Computed values

PBEsol run on eta-AuSn₄ (Ccce) finished: volume per atom = 24.9 Å³ per atom; vs measured: AuSn4 (Aea2): volume 24.84 Å³/atom (diffraction)
CHGNet 0.3.0 (machine-learned potential) run on HfVO₄ (hafnium vanadium oxide) (P4/mmm), at 3 gigapascals finished: volume per atom = 10.0 Å³ per atom
PBE run on Ga₂AlP₃ (gallium aluminum phosphide) (C222), biaxially strained by -1.5% in the (010) plane finished: volume per atom = 20.5 Å³ per atom
r2SCAN+D3(BJ) run on WMo₃S₆Se₂ (Cm), at 2 gigapascals finished: volume per atom = 17.9 Å³ per atom
PBEsol run on LiBiZr₂O₆ (lithium bismuth zirconium oxide) (C2/m) finished: volume per atom = 14.1 Å³ per atom
PBE+U run on intermetallic EuInGa₂ (I4₁/amd) finished: volume per atom = 25.0 Å³ per atom
MACE-MPA-0 (machine-learned potential) run on Ba4Cu2O3Se3 (Cm) (remark: doubtful: it relaxed to a cell whose proportions differ from the given one's by over 8%) finished: volume per atom = 26.1 Å³ per atom
PET-OMat-S+D3(BJ) (machine-learned potential) run on Y4Sb2S3 (P-43m) finished: volume per atom = 32.9 Å³ per atom
PBE run on B2 ZrRu (Pm-3m) finished: volume per atom = 17.4 Å³ per atom; vs measured: volume 17.16 Å³/atom (diffraction)
SevenNet-l3i5 (machine-learned potential) run on Pt₂Pd₂GeSi₃ (Pm) finished: volume per atom = 15.7 Å³ per atom
PET-OMAD-S (machine-learned potential) run on H₂SnMoO₆ (R3̄) finished: volume per atom = 8.8 Å³ per atom
SevenNet-0 (machine-learned potential) run on HfZr₂Ti₂N₅ (hafnium zirconium titanium nitride) (C2/m) finished: volume per atom = 11.2 Å³ per atom
PBEsol run on HfO2 (P42/nmc) finished: volume per atom = 10.9 Å³ per atom; vs measured: HfO2 (P21/c): volume 11.53 Å³/atom (diffraction)
PBEsol run on InGaAlSb3 (P3m1) finished: volume per atom = 30.8 Å³ per atom
PBE run on cubic Laves phase NbCr₂ finished: volume per atom = 13.9 Å³ per atom; vs measured: volume 14.13 Å³/atom (diffraction)
SevenNet-0 (machine-learned potential) run on ZrMo3N4 (P-3m1) finished: volume per atom = 10.6 Å³ per atom
PET-OMAD-S (machine-learned potential) run on B₃NPAs (P3m1) finished: volume per atom = 10.4 Å³ per atom
PET-MAD-S 1.6+D3(BJ) (machine-learned potential) run on BaSrF2I2 (R-3m) finished: volume per atom = 31.1 Å³ per atom
PET-MAD-S 1.6 (machine-learned potential) run on SrPbTi2O6 (P4/mmm), -2% uniaxial strain along [001] finished: volume per atom = 11.9 Å³ per atom
PBE run on Pb₂Sn₂S₃Se (R3m) finished: volume per atom = 26.8 Å³ per atom
SevenNet-l3i5 (machine-learned potential) run on BiPb2NbO6 (Pmm2) finished: volume per atom = 17.8 Å³ per atom
rev-vdW-DF2 run on Ge₂SeS (Pmc2₁) finished: volume per atom = 22.3 Å³ per atom
rev-vdW-DF2 run on Pt₅PdGe₂Si (Amm2), biaxially strained by +2.4% in the (001) plane finished: volume per atom = 15.6 Å³ per atom
PET-OMat-S (machine-learned potential) run on Tl₂Ga₂SeTe₃ (Fmm2) finished: volume per atom = 31.4 Å³ per atom
PET-OMat-S (machine-learned potential) run on wurtzite cuprous chloride (P6₃mc) finished: volume per atom = 19.7 Å³ per atom; vs measured: volume 21.25 Å³/atom (diffraction)
LDA run on FeBNP (P-6m2) (remark: not the ground state) finished: volume per atom = 10.8 Å³ per atom
PBEsol run on YGaPSb (Pmm2) finished: volume per atom = 28.8 Å³ per atom
PBE run on zinc-blende manganese mononitride (F4̄3m), biaxially strained by -2% in the (110) plane finished: volume per atom = 9.6 Å³ per atom
rigid-ion Morse (force field) run on Al₂GeSiO₇ (Cm) finished: volume per atom = 10.3 Å³ per atom
PBEsol run on VWSe₄ (vanadium tungsten selenide) (Cmmm) finished: volume per atom = 20.3 Å³ per atom
PBE run on AgDyS₂ (silver dysprosium sulfide) (R3̄m) finished: volume per atom = 21.4 Å³ per atom
SevenNet-0 (machine-learned potential) run on A15 V₃Ni finished: volume per atom = 12.8 Å³ per atom